We ran r2SCAN meta-GGA on SrTi2SnO6 [R3m] and found that its calculated Kane energy of the transition across the least direct gap is 0.07 eV.
We ran HSE06 hybrid DFT on F₅KORb₂Ti [I4, #79] and found that its calculated band gap is 6.21 eV.
We ran r²SCAN+rVV10 on HgIn2TaSe2 [P-6m2] and found that its volume is 24.2 Å³/atom.
When BrCdF [P4/nmm, #129] is calculated with r2SCAN meta-GGA, the magnetic moment is 0.00 μB/atom.
We ran r2SCAN meta-GGA on Ac₂In₄IrTl₄ [P4/mmm, #123] and found that its density is 10.31 g/cm³, its energy above competing phases is 134 meV/atom, its cohesive energy is 3.20 eV/atom and its states at Fermi level is 0.62 per eV per atom.
When CaInPd [Pnma, #62] is calculated with r²SCAN, from the Fermi surface, the mean plasma frequency is 4.31 eV.
We ran r2SCAN meta-GGA on KO₉TaW₂ [P3m1, #156] and found that its calculated least direct gap is 2.55 eV.
When L12 Al₃Lu is calculated with GGA-PBEsol, the resistivity at 300 K of a square wire 8 nm wide is 25.7 μΩ cm.
We ran G0W0@r²SCAN on Ba₂O₆SnTi [Fm3̄m, #225] and found that its calculated band gap by G0W0 to which the spectrum is moved is 4.90 eV and its calculated band gap by G0W0 is 4.90 eV.
When CaCdSb₂Sr [Cmc2₁, #36] is calculated with HSE06 hybrid DFT, the calculated least direct gap is 1.09 eV and the density is 5.09 g/cm³.
We ran r2SCAN meta-GGA on PbI4 [I-42m] and found that its field gradient Vzz at I is 87.14 10²¹ V/m², its asymmetry η of the gradient at I is 0.11 and its quadrupole coupling of ¹²⁷I is 1449.6 MHz.
We ran vdW-DF3-opt2 on ZrBr [R-3m] and found that its formation energy is -1.05 eV/atom.
When BeGaInSe₄ [I4̄, #82] is calculated with the Wannier-Mott model (on r²SCAN's masses and permittivity), the radius of the exciton by the Wannier-Mott model is 25.6 Å and the binding energy of the exciton by the Wannier-Mott model is 0.043 eV.
We ran r2SCAN meta-GGA on TiPtSi [Pnma] and found that its spin polarisation of the current, negative for the minority spin is 0.0 %, its lowest plasma frequency of any direction is 0.92 eV, its highest plasma frequency of any direction is 1.24 eV, its resistivity times mean free path is 97.6 10⁻¹⁶ Ω m², its resistivity times mean free path, along the best axis is 78.6 10⁻¹⁶ Ω m² and its resistivity times mean free path, along the worst axis is 131.6 10⁻¹⁶ Ω m².
We ran harmonic phonons (r²SCAN+U, with PBEsol+U's Born charges) on ilmenite nickel titanate and found that its lowest optical phonon at Γ (negative if imaginary) by r2SCAN+U is 193 cm⁻¹, its highest phonon at Γ without the LO shift by r2SCAN+U is 706 cm⁻¹, its lowest phonon among the waves that double the cell (negative if imaginary) by r2SCAN+U is 126 cm⁻¹, its most imaginary phonon (negative, or 0 if there is none) by r2SCAN+U is 0 cm⁻¹, its top of the phonon spectrum by r2SCAN+U is 767 cm⁻¹ and its mean phonon frequency by r2SCAN+U is 379 cm⁻¹. In the lab, NiTiO3 (R-3) shows a highest zone-centre phonon of 705 cm⁻¹ (powder, Raman spectroscopy).
We ran r²SCAN+rVV10 on C₇Nb₆ [P3̄m1, #164] and found that its spin polarisation of the current, negative for the minority spin is 0.0 %, its root-mean-square Fermi velocity is 3.73 10⁵ m/s, its lowest plasma frequency of any direction is 2.42 eV, its resistivity times mean free path is 16.7 10⁻¹⁶ Ω m², its resistivity times mean free path, along the best axis is 13.7 10⁻¹⁶ Ω m² and its resistivity times mean free path, along the worst axis is 29.7 10⁻¹⁶ Ω m².